MoSiC2 in P3m1, trigonal by PET-MAD-S 1.6 (machine-learned potential) => isotropic shear modulus μ (Hill approximation) 82.02 GPa, VRH-averaged elastic modulus E 218.1 GPa, C11 355.5 GPa, C12 124.9 GPa, C13 127.2 GPa, C33 466.4 GPa
zinc-blende HfC in F-43m by r2SCAN+rVV10 => isotropic shear modulus μ (Hill approximation) 40.08 GPa, VRH-averaged elastic modulus E 111.5 GPa, C11 194.2 GPa, C12 158.7 GPa, C44 68.49 GPa; vs measured: HfC (Fm-3m): shear modulus 179 GPa (ceramic, 298 K, self-bonded sintered compact), Young's modulus 461 GPa (room-temperature experiment of Brown et al. 1966)
Ta2ReMoP4 in Pmm2 by PET-OMAD-S (machine-learned potential) => isotropic shear modulus μ (Hill approximation) 109.0 GPa, VRH-averaged elastic modulus E 280.1 GPa, Poisson's ratio (Voigt–Reuss–Hill average) 0.285, polycrystalline longitudinal sound velocity 5.766 km s⁻¹, transverse elastic wave velocity in the polycrystal 3.164 km s⁻¹, θD from elastic constants 429.3 K
periclase (MgO) by PBE+D3 => isotropic shear modulus μ (Hill approximation) 128.5 GPa, VRH-averaged elastic modulus E 304.0 GPa, C11 302.2 GPa, C12 88.68 GPa, C44 145.4 GPa; vs measured: shear modulus 130.8 GPa (periclase, 298 K), Young's modulus 303.4 GPa (ceramic), C11 289.2 GPa (rock-salt, single crystal, 293 K), C12 95.4 GPa (single crystal, 298 K), C44 155 GPa (rocksalt (cubic periclase), single crystal, 300 K, Brillouin light scattering)
Fe9PtPdNi in Amm2, orthorhombic by EAM (force field) => isotropic shear modulus μ (Hill approximation) 37.55 GPa, VRH-averaged elastic modulus E 103.2 GPa, Poisson's ratio (Voigt–Reuss–Hill average) 0.374, polycrystalline longitudinal sound velocity 4.343 km s⁻¹, transverse elastic wave velocity in the polycrystal 1.947 km s⁻¹, θD from elastic constants 285.2 K
Mg2SnPBr3 in P4/mmm, tetragonal by SevenNet-l3i5 (machine-learned potential) => isotropic shear modulus μ (Hill approximation) 24.47 GPa, VRH-averaged elastic modulus E 63.39 GPa, C11 101.7 GPa, C12 28.52 GPa, C13 24.31 GPa, C33 106.3 GPa
hexagonal-diamond Ge in P63/mmc by DFT (PBE) => isotropic shear modulus μ (Hill approximation) 43.64 GPa, VRH-averaged elastic modulus E 105.2 GPa, C11 123.0 GPa, C12 32.55 GPa, C13 20.60 GPa, C33 143.4 GPa; vs measured: Ge (Fd-3m): shear modulus 54.5 GPa (isotropic aggregate from single-crystal elastic data), Young's modulus 131.6 GPa (isotropic aggregate from single-crystal elastic data)
LuAg2FeO4 in C2/m, monoclinic by SevenNet-0 (machine-learned potential) => isotropic shear modulus μ (Hill approximation) 32.22 GPa, VRH-averaged elastic modulus E 88.53 GPa, Poisson's ratio (Voigt–Reuss–Hill average) 0.374, polycrystalline longitudinal sound velocity 4.656 km s⁻¹, transverse elastic wave velocity in the polycrystal 2.089 km s⁻¹, θD from elastic constants 288.6 K
Ni3Pd in P-6m2 by EAM (force field) => isotropic shear modulus μ (Hill approximation) 55.05 GPa, VRH-averaged elastic modulus E 146.1 GPa, C11 240.5 GPa, C12 124.9 GPa, C13 79.37 GPa, C33 228.3 GPa
GaAl6BP8 in P-42m, tetragonal by PET-OMAD-S (machine-learned potential) => isotropic shear modulus μ (Hill approximation) 49.44 GPa, VRH-averaged elastic modulus E 125.0 GPa, C11 135.4 GPa, C12 67.19 GPa, C13 64.52 GPa, C33 134.2 GPa
Ni4AgCuSn2 in P4/mmm, tetragonal by PET-OMat-S (machine-learned potential) => isotropic shear modulus μ (Hill approximation) 29.11 GPa, VRH-averaged elastic modulus E 81.71 GPa, C11 217.1 GPa, C12 67.44 GPa, C13 138.9 GPa, C33 144.9 GPa
ordered W0.5Mo0.5N in C2/m, monoclinic by PET-MAD-S 1.6 (machine-learned potential) => isotropic shear modulus μ (Hill approximation) 177.2 GPa, VRH-averaged elastic modulus E 449.6 GPa
Al2NP in P3m1, trigonal by DFT (PBE) => isotropic shear modulus μ (Hill approximation) 54.21 GPa, VRH-averaged elastic modulus E 139.0 GPa, C11 171.6 GPa, C12 74.77 GPa, C13 57.12 GPa, C33 238.8 GPa
Mg2SnSiO6 in R3, rhombohedral by rigid-ion Morse (force field) => isotropic shear modulus μ (Hill approximation) 74.30 GPa, VRH-averaged elastic modulus E 193.5 GPa, C11 328.6 GPa, C12 140.4 GPa, C13 76.68 GPa, C33 252.6 GPa
CsCl-type ScPt by r2SCAN meta-GGA => isotropic shear modulus μ (Hill approximation) 47.00 GPa, VRH-averaged elastic modulus E 127.6 GPa, C11 198.7 GPa, C12 124.8 GPa, C44 55.21 GPa, Poisson's ratio (Voigt–Reuss–Hill average) 0.358
Zn3CdS3Se in Amm2, orthorhombic by PET-MAD-S 1.6 (machine-learned potential) => isotropic shear modulus μ (Hill approximation) 26.34 GPa, VRH-averaged elastic modulus E 69.73 GPa, Poisson's ratio (Voigt–Reuss–Hill average) 0.324, polycrystalline longitudinal sound velocity 4.678 km s⁻¹, transverse elastic wave velocity in the polycrystal 2.388 km s⁻¹, θD from elastic constants 285.4 K